{"compound": "Pb2ZrTiO6", "space_group": "Amm2", "method": "DFT (PBEsol)", "calculated smallest direct gap [eV]": 2.205}
{"compound": "TaNbP2", "space_group": "Imm2", "system": "+1% biaxial strain in the (100) plane", "method": "DFT (PBEsol)", "longest distance from P to its first shell of neighbours [Å]": 2.530, "strain normal to the (100) plane [%]": -0.829}
{"compound": "MgLa6Zn", "space_group": "P4/mmm", "method": "DFT (PBEsol)", "density [g/cm³]": 6.369, "mean distance to the nearest neighbour [Å]": 3.443, "lattice constant a [Å]": 4.938, "lattice constant c [Å]": 9.873, "mean distance from the Zn site to its 12 nearest neighbours [Å]": 3.448}
{"compound": "CdMnTe2", "space_group": "R3m", "method": "BLYP", "remark": "not the ground state; doubtful: it includes the strain energy of another functional's geometry", "formation energy [eV/atom]": -0.41}
{"compound": "rock-salt GeS", "space_group": "Fm-3m", "measured": "GeS (Pnma): volume 20.54 Å³/atom (diffraction)", "method": "DFT (PBEsol)", "volume [Å³/atom]": 19.0}
{"compound": "MnFeNi2", "space_group": "Pmmm", "system": "+2% (100) biaxial strain", "method": "DFT (PBEsol)", "calculated band gap [eV]": 0.00}
{"compound": "rock-salt VN", "measured": "VN (Fm-3m): bulk modulus 268 GPa (single crystal, film, Voigt-Reuss-Hill average of measured single-crystal elastic constants)", "method": "GFN1-xTB (tight binding)", "bulk modulus [GPa]": 163}
{"compound": "Cs2Mg3N2Se", "space_group": "P6/mmm", "method": "DFT (PBE)", "remark": "doubtful: the gap is so narrow that the bands may be inverted", "electron effective mass [m_e]": 0.15}
{"compound": "Ti2NbAlC2", "space_group": "P3m1", "system": "at a pressure of 12 GPa", "method": "DFT (PBE)", "calculated band gap [eV]": 0.00}
{"compound": "HfNbSiGeO8", "space_group": "Cm", "method": "DFT (PBE)", "mean distance from the Nb site to its 6 nearest neighbours [Å]": 2.047}
{"compound": "HfZrO4", "space_group": "P-4m2", "system": "+2% [100] uniaxial strain", "method": "PET-OMAD-S (machine-learned potential)", "energy relative to the unstrained cell [meV/atom]": 3.242, "uniaxial stress, positive in tension [GPa]": 4.764}
{"compound": "YScTa2O8", "space_group": "C2", "system": "[100], [010] shear strain component = +2.25%", "method": "MACE-MPA-0 (machine-learned potential)", "energy relative to the unstrained cell [meV/atom]": 0.514, "shear stress [GPa]": 0.616}
{"compound": "Te6O11Br2", "space_group": "Cmcm", "system": "[001], [010] shear strain component = +1.5%", "method": "DFT (PBE)", "hole mass (harmonic mean over directions) [m_e]": 1.223, "energy relative to the unstrained cell [meV/atom]": 0.186, "shear stress [GPa]": 0.235}
{"compound": "Sn2CGe", "space_group": "P-6m2", "method": "r2SCAN+rVV10", "volume [Å³/atom]": 20.7}
{"compound": "W2Se3Te", "system": "sheet, +1.5% uniaxial strain in its plane, at right angles to a shortest lattice vector", "method": "DFT (PBEsol)", "remark": "doubtful", "ionization potential [eV]": 5.24}
{"compound": "RhHgPb4", "space_group": "I422", "system": "-0.75% uniaxial strain along [100]", "method": "DFT (PBEsol)", "density of states within about 0.2 eV of the Fermi level [states/eV per atom]": 0.580}
{"compound": "TiTaNi2Si4", "space_group": "P2/m", "method": "DFT (PBEsol)", "density of states within about 0.2 eV of the Fermi level [states/eV per atom]": 0.527}
{"compound": "RhCo", "space_group": "P-6m2", "system": "+1% (0001) biaxial strain", "method": "DFT-LDA", "density of states within about 0.2 eV of the Fermi level [states/eV per atom]": 1.612, "mean Fermi velocity [10⁵ m/s]": 2.815, "spin polarisation near the Fermi level [%]": 20.56, "largest spin moment on one atom [μB]": 1.493}
{"compound": "GaAlO3", "space_group": "I4/mcm", "method": "DFT (PBE)", "formation energy [eV/atom]": -2.00}
{"compound": "CuSn2GeO4", "space_group": "Cm", "method": "DFT (PBEsol)", "magnetic moment [μB/atom]": 0.00}
{"compound": "W4SSe7", "space_group": "P3m1", "method": "DFT (PBE)", "electron effective mass [m_e]": 0.50}
{"compound": "CoVO4", "space_group": "Cmmm", "system": "+2% biaxial strain in the (100) plane", "method": "DFT (PBE)", "calculated band gap [eV]": 0.00}
{"compound": "Ca2Cd6SiGe", "space_group": "P4mm", "system": "-1.6% [001] uniaxial strain", "method": "DFT (PBEsol)", "mean transverse strain [%]": 0.581}
{"compound": "VO2", "space_group": "P42/mnm", "system": "lattice fixed to that of NbO2", "method": "DFT (PBEsol)", "magnetic moment [μB/atom]": 0.33}
{"compound": "FeCo", "space_group": "Pm-3m", "system": "lattice fixed to that of TiCo", "measured": "unstrained FeCo (CsCl type (B2), Pm-3m): saturation moment per atom 2.35 μB (atomically ordered)", "method": "SCAN", "magnetic moment [μB/atom]": 2.47}
{"compound": "CaV2O6", "space_group": "C2/m", "system": "at 3 GPa", "method": "DFT-LDA", "hole mass (harmonic mean over directions) [m_e]": 1.792}
{"compound": "TlCr3F10", "space_group": "Fm-3m", "method": "PBE+U", "magnetic moment [μB/atom]": 0.64}
{"compound": "ZnLa2P2Te", "space_group": "P-6m2", "method": "PET-OMat-S (machine-learned potential)", "formation energy [eV/atom]": -1.06}
{"compound": "bcc Fe", "measured": "bulk modulus 170 GPa (α)", "method": "DFT-LDA", "bulk modulus [GPa]": 257}
{"compound": "Be2Si", "space_group": "Fm-3m", "system": "-1% (001) biaxial strain", "method": "r2SCAN meta-GGA", "density of states within about 0.2 eV of the Fermi level [states/eV per atom]": 0.119, "energy relative to the unstrained cell [meV/atom]": 1.107, "mean in-plane stress, positive in tension [GPa]": -1.553}
{"compound": "FePt2Co", "space_group": "Pmmm", "method": "DFT (PBEsol)", "formation energy [eV/atom]": -0.14}
{"compound": "ZnTe", "space_group": "P63mc", "system": "+1.5% uniaxial strain along [11-20], other dimensions held", "method": "MACE-MPA-0 (machine-learned potential)", "energy relative to the unstrained cell [meV/atom]": 1.556, "uniaxial stress, positive in tension [GPa]": 1.100}